Calculated properties

Measurements on C22H8NiO6S12 (P21/c) find a = 8.634, b = 21.586, c = 7.596 Å (X-ray diffraction, on the paper's own axes). With r2SCAN+D3(BJ), we obtain for C22H8NiO6S12 [P21/c, no. 14] an a-axis length of 8.609 angstrom, a unit-cell parameter b of 21.45 angstrom, a cell length c of 7.484 angstrom, a density of 1.960 g/cm³, a mean nearest-neighbour (NN) spacing of 1.343 angstrom and a conventional unit cell angle β of 95.77 degrees.
Calculations on Sc3ZrPd2 [P4/mmm, no. 123] with r²SCAN yield an a-axis length of 3.318 angstrom, a cell length c of 10.78 angstrom, a density of 6.146 g/cm³ and a mean nearest-neighbour (NN) spacing of 2.901 angstrom.
Calculations on VWSiC3 [P3m1, no. 156] with r²SCAN yield an a-axis length of 3.109 angstrom, a cell length c of 8.254 angstrom, a density of 7.185 g/cm³ and a mean nearest-neighbour (NN) spacing of 1.933 angstrom.
Calculations on Nb3Ni4 [I4/mmm, no. 139] (-1.5% biaxial strain parallel to (110)) with r²SCAN yield an a-axis length of 3.153 angstrom, a cell length c of 19.08 angstrom, a density of 8.995 g/cm³, a mean nearest-neighbour (NN) spacing of 2.544 angstrom, a minimum first-shell distance around Nb of 2.540 angstrom and a distance from Nb to its farthest first-shell neighbor of 3.153 angstrom.
With r²SCAN, we obtain for Hf3SiO [Cmcm, no. 63] (under 6 GPa pressure) an a-axis length of 3.394 angstrom, a unit-cell parameter b of 10.81 angstrom, a cell length c of 8.290 angstrom, a density of 12.66 g/cm³, a mean nearest-neighbour (NN) spacing of 2.320 angstrom and a minimum first-shell distance around Si of 2.628 angstrom.
With PBEsol, we obtain for CoPt3Ni4 [Imm2, no. 44] an a-axis length of 3.589 angstrom, a unit-cell parameter b of 3.709 angstrom, a cell length c of 14.77 angstrom, a density of 14.85 g/cm³, a mean nearest-neighbour (NN) spacing of 2.531 angstrom and a minimum first-shell distance around Pt of 2.521 angstrom.
As measured, ScPo (P63/mmc) has a = 4.206, c = 6.92 Å (anti-NiAs type, 298 K). With r²SCAN, we obtain for ScPo [P63/mmc, no. 194] an a-axis length of 4.086 angstrom, a cell length c of 7.771 angstrom, a density of 7.505 g/cm³ and a mean nearest-neighbour (NN) spacing of 3.056 angstrom.
Calculations on In3GaPAs3 [Cm] (+1% biaxial strain in the (001) plane) with r²SCAN yield an a-axis length of 14.09 angstrom, a unit-cell parameter b of 4.246 angstrom, a cell length c of 7.234 angstrom, a density of 5.227 g/cm³, a mean nearest-neighbour (NN) spacing of 2.527 angstrom and a minimum first-shell distance around P of 2.403 angstrom.
Calculations on Pt5Ga3 [Pbam, no. 55] (-1% [001] uniaxial strain) with r²SCAN yield an a-axis length of 5.552 angstrom, a unit-cell parameter b of 10.97 angstrom, a cell length c of 3.906 angstrom, a density of 16.54 g/cm³, a mean nearest-neighbour (NN) spacing of 2.575 angstrom and a minimum first-shell distance around Ga of 2.541 angstrom.
Calculations on BaSb3 [P21/c] with HSE06 yield an a-axis length of 7.109 angstrom, a unit-cell parameter b of 8.252 angstrom, a cell length c of 10.35 angstrom, a density of 5.665 g/cm³, a mean nearest-neighbour (NN) spacing of 3.012 angstrom and a conventional unit cell angle β of 104.0 degrees.
Calculations on BaPbAu2As2 [P-3m1, no. 164] (+0.8% biaxial strain parallel to (11-20)) with r²SCAN yield an a-axis length of 4.509 angstrom, a cell length c of 8.836 angstrom, a density of 9.549 g/cm³, a mean nearest-neighbour (NN) spacing of 2.843 angstrom, a minimum first-shell distance around Au of 2.602 angstrom and a distance from Au to its farthest first-shell neighbor of 2.608 angstrom.
In the lab, Ca3N2 (Ia-3) shows a density of 2.63 g/cm³ (288 to 298 K). With HSE06, we obtain for Ca3N2 [P63/mmc, no. 194] an a-axis length of 3.985 angstrom, a cell length c of 13.85 angstrom, a density of 2.584 g/cm³ and a mean nearest-neighbour (NN) spacing of 2.377 angstrom.
In the lab, Er2BiO2 (I4/mmm) at ambient pressure shows a = 3.846, c = 13.159 Å (295 K, powder X-ray diffraction). With PBEsol, we obtain for anti-ThCr2Si2-type Er2BiO2 (under 2.5 GPa pressure) an a-axis length of 3.772 angstrom, a cell length c of 13.36 angstrom, a density of 10.05 g/cm³, a mean nearest-neighbour (NN) spacing of 2.442 angstrom and an Er-site bond length averaged over the 4 nearest neighbours of 2.181 angstrom.
Calculations on CePtPO [P4/nmm, no. 129] with r²SCAN yield an a-axis length of 4.022 angstrom, a cell length c of 8.092 angstrom, a density of 9.696 g/cm³, a mean nearest-neighbour (NN) spacing of 2.385 angstrom, a minimum first-shell distance around P of 2.423 angstrom and a distance from P to its farthest first-shell neighbor of 2.423 angstrom.
Calculations on Hf4ZrSnN8 [Amm2, no. 38] (-2.4% [010] uniaxial strain) with r²SCAN yield an a-axis length of 10.57 angstrom, a unit-cell parameter b of 3.026 angstrom, a cell length c of 10.35 angstrom, a density of 10.40 g/cm³, a mean nearest-neighbour (NN) spacing of 2.139 angstrom and a minimum first-shell distance around Sn of 2.138 angstrom.
Calculations on Ag2Cu2AlInGa2Se4Te4 [C2] (+2% biaxial strain in the (100) plane) with r²SCAN yield an a-axis length of 8.431 angstrom, a unit-cell parameter b of 12.07 angstrom, a cell length c of 8.640 angstrom, a density of 5.479 g/cm³, a mean nearest-neighbour (NN) spacing of 2.538 angstrom and a minimum first-shell distance around Ag of 2.653 angstrom.